When NaLi4Sb4 in Immm is calculated with r²SCAN+rVV10, for the best-conducting or the mean polarisation, the energy of the first plasmon for the polarisation of highest conductivity or averaged over polarisations is 3.47 eV.
When tetragonal Ca₄SbAsO in I4mm is calculated with DFT (r2SCAN), the ΔH_f is -1.91 eV/atom.
We ran Boltzmann equation in PET-MAD, on a structure that the potential relaxed and DFT didn't on tetragonal AuBS₂ in P4₂/m (temperature: 300) and found that its MLIP-BTE ⟨κ_lat⟩ at 300 K is 10.19 W m-1 K-1, its MLIP-BTE lattice thermal conductivity κ_L in the best-conducting direction at 300 K is 12.69 W m-1 K-1, its MLIP-BTE phonon thermal conductivity at 300 K, minimised over all directions is 8.94 W m-1 K-1, its κ_ph anisotropy ratio (max/min, 300 K, MLFF + BTE) is 1.42, its directionally averaged lattice thermal conductivity κ_L of the isotopically pure crystal at 300 K from the phonon BTE with an ML potential is 10.31 W m-1 K-1 and its mean relative phonon linewidth at 300 K (BTE, machine-learning potential) is 0.8 %.
We ran DFT (r2SCAN) on tetragonal InSn₂Br₄Cl in I4/mcm and found that its theoretical density is 4.75 g cm⁻³, its energy relative to the most stable decomposition products is 8 meV/atom and its E_coh per atom is 2.82 eV/atom.
Measurements on MgZn (phase not stated) find a formation enthalpy of -4 kcal/mol (298 K). When hexagonal MgZn in P6₃/mmc is calculated with DFT (r2SCAN), the ΔH_f is -0.09 eV/atom.
When tetragonal Tm₄RuHg₂Tl in P4/mmm is calculated with PBEsol, quasi-harmonic to first order, the average linear thermal expansion coefficient at 300 K (PBEsol) is 14.1 ppm/K, the average linear thermal expansion coefficient from 300 to 1000 K calculated with PBEsol is 14.3 ppm/K, the GGA-PBEsol mean Grüneisen coefficient at 300 K is 2.04 and the PBEsol thermal pressure coefficient at 300 K is 3.77 MPa/K.
We ran DFT (r2SCAN) on InZrS2 in R-3m and found that its width of the transparency window above the lowest plasmon is 0.00 eV, its hyperbolic bandwidth is 0.77 eV, its chroma in the L*a*b* color space is 21, its color coordinate L* is 59, its redness (a*) is -9 and its b* is -19.
We ran DFT (r2SCAN) on orthorhombic thallium(I) perrhenate in Pnma and found that its magnetization M is 0.00 μB per atom.
We ran r²SCAN+rVV10, an upper bound on trigonal PbGeTeO₆ in P312 and found that its E_nonpolar − E_polar is 0.0 meV/atom and its polarization switching barrier is 0.0 meV/atom.
When monoclinic HfSeS₂ in P2₁/m is calculated with r²SCAN+D4, the magnetization M is 0.00 μB per atom.
When CuAs2Cl in R3m is calculated with a learned potential, harmonic, on a structure that the potential relaxed and DFT didn't, the lowest Γ-point optical phonon frequency from a machine-learned potential (negative if imaginary) is 52 cm-1, the MLIP highest zone-center phonon frequency without the non-analytical correction is 331 cm-1, the minimum phonon frequency over cell-doubling q-points with a machine-learned interatomic potential (negative values denote imaginary frequencies) is 28 cm-1, the largest imaginary phonon frequency from a machine-learning potential (given as negative, 0 if none) is 0 cm-1, the highest phonon frequency from a machine-learned interatomic potential is 333 cm-1 and the average phonon frequency from a machine-learning interatomic potential is 163 cm-1.
When trigonal Li₈AlN in P3m1 is calculated with DFT (r2SCAN), the theoretical density is 0.90 g cm⁻³, the energy relative to the most stable decomposition products is 70 meV/atom, the E_coh per atom is 2.36 eV/atom and the electronic DOS g(E_F) is 0.37 per eV per atom.
We ran DFT (r2SCAN) on tetragonal LuAgS₂ in I4₁md and found that its theoretical density is 6.85 g cm⁻³, its energy relative to the most stable decomposition products is 22 meV/atom and its E_coh per atom is 4.77 eV/atom.
When LuAu2ScO4 in P2/m is calculated with DFT (r2SCAN), the atomic volume is 14.7 Å^3/atom.
When monoclinic Mo₂SbS₂ in P2₁/m is calculated with r²SCAN, for the best-conducting or the mean polarisation (remark: above a zero of ε1 at 0.84 eV that is too damped to count), the energy of the first plasmon for the polarisation of highest conductivity or averaged over polarisations is 21.70 eV.
When TiClF3 in I4mm is calculated with rev-vdW-DF2, the ΔH_f is -2.97 eV/atom.
When orthorhombic K₂CuP in Cmcm is calculated with PBEsol, at 300 K with vibrations, the PBEsol volume at 300 K including vibrational effects is 26.06 Å^3/atom.
In the lab, HfAl3 (I4/mmm) shows a resistivity of 16.8 μΩ cm (293 K). We ran DFT (r2SCAN) on D023 hafnium trialuminide and found that its room-temperature resistivity is 11.1 micro-ohm cm.
We ran r²SCAN, from the optical spectrum on orthorhombic MoAlB₃ in Cmcm and found that its ω_p,intra is 3.41 eV.
We ran DFT-PBE on ZrSeI2 in C2/m and found that its atomic volume is 52.0 Å^3/atom.
When orthorhombic BiGaO₃ in Cmc2₁ (spin polarization neglected) is calculated with hybrid DFT (HSE06), the theoretical smallest direct band-gap energy E_g,dir is 4.67 eV and the theoretical density is 7.06 g cm⁻³.
We ran DFT (r2SCAN) on LiZrCu2 in Fm-3m and found that its magnetization M is 0.00 μB per atom.
We ran Boltzmann equation in PBEsol on monoclinic Cs₂Zn₁₀P₃Br₁₃ in Cm (temperature: 300) and found that its PBEsol-BTE average phonon linewidth normalized by frequency at 300 K is 10.7 %.
We ran r²SCAN+rVV10 on hexagonal Ag₂ZnTeI₂ in P6₃mc and found that its electron effective mass for density of states calculations is 0.15 m0, its effective electron mass m_n* in the direction of lowest mass is 0.14 m0, its largest principal value of the conduction-band effective mass tensor is 0.19 m0, its splitting between the lowest and next conduction bands at the conduction band minimum is 0.44 eV, its density of states effective mass of holes m_dh is 1.58 m0 and its smallest principal effective mass of holes is 0.92 m0.
We ran B3LYP on Li2Mo3S4 in R-3 and found that its atomic volume is 17.2 Å^3/atom.
We ran r²SCAN+rVV10 on orthorhombic ZrGeTe₃Se in Cmc2₁ and found that its theoretical band gap is 0.61 eV.
When monoclinic SiHCl in P2₁/m is calculated with rev-vdW-DF2, the theoretical density is 1.75 g cm⁻³ and the energy relative to the most stable decomposition products is 69 meV/atom.
We ran DFT (r2SCAN) on tetragonal Sr₆In₄Pb in P4/mmm and found that its energy relative to the most stable decomposition products is 52 meV/atom and its electronic DOS g(E_F) is 0.52 per eV per atom.
We ran r²SCAN+rVV10 on orthorhombic CsKTeS₂ in Cmc2₁ and found that its total (electronic + ionic) dielectric constant is 9.1.
Experiment gives NaP (P212121) a volume of 21.60 Å³/atom (diffraction). When orthorhombic sodium monophosphide in P2₁2₁2₁ is calculated with DFT (r2SCAN), the atomic volume is 21.2 Å^3/atom.
When cubic PtGaAl in F-43m (wavelength: 532, thickness: 10) is calculated with PBE, from the optical spectrum, the ω_p,intra is 8.00 eV.
When orthorhombic Nb₃BN in Cmcm is calculated with DFT-PBEsol, the theoretical band gap is 0.00 eV.